orthorhombic CoNi3B2 in #42, +1% uniaxial strain parallel to [001] by PBEsol → atomic volume 8.5 Å³/atom
tetragonal Li2AlPTe in #123 by PBEsol → atomic volume 19.1 Å³/atom
triclinic SnGeSi6 in #1 by PET-OMat-S (machine-learned potential) → atomic volume 22.5 Å³/atom
monoclinic Zr2I3Br3 in #6, pressurized to 1.5 GPa by LDA → atomic volume 30.0 Å³/atom
rhombohedral RuCoNi2Si8 in #160, pressurized to 6 GPa by PET-OMat-S (machine-learned potential) → atomic volume 13.2 Å³/atom
orthorhombic Ga3As2Sb in #20 by PBEsol → atomic volume 24.5 Å³/atom
cubic KRbMn2F6 in #225, +2.25% (001) biaxial strain by CHGNet 0.3.0+D3(BJ) (machine-learned potential) → atomic volume 15.9 Å³/atom
rhombohedral Bi2RuFeO6 in #146, +1% (0001) biaxial strain by PBEsol → atomic volume 12.1 Å³/atom
trigonal InGaP2 in #156 by PBEsol+D3(BJ) → atomic volume 22.3 Å³/atom
rhombohedral GeSnSSe in #160, pressurized to 8 GPa by PET-MAD-S 1.6 (machine-learned potential) → atomic volume 20.9 Å³/atom
monoclinic Cd4S3Se in #6 by PBEsol → atomic volume 25.5 Å³/atom
33R-SiC, -1% uniaxial strain parallel to [1-100] by LDA → atomic volume 10.1 Å³/atom; vs experiment: unstrained SiC (P3m1): volume 10.33 Å³/atom (diffraction)
rhombohedral YbPbTe2 in #166 by SevenNet-0 (machine-learned potential) → atomic volume 33.8 Å³/atom
tetragonal Ti2N2O in #139 by MACE-MPA-0 (machine-learned potential) → atomic volume 14.5 Å³/atom
LaCuTi2O6 in P4/mmm by PBEsol → atomic volume 11.5 Å³/atom
monoclinic AgIn2 in #12 by PET-OMat-S (machine-learned potential) (remark: doubtful: it relaxed to a cell whose proportions differ from the given one's by over 8%) → atomic volume 23.4 Å³/atom; vs experiment: AgIn2 (I4/mcm): volume 22.17 Å³/atom (diffraction)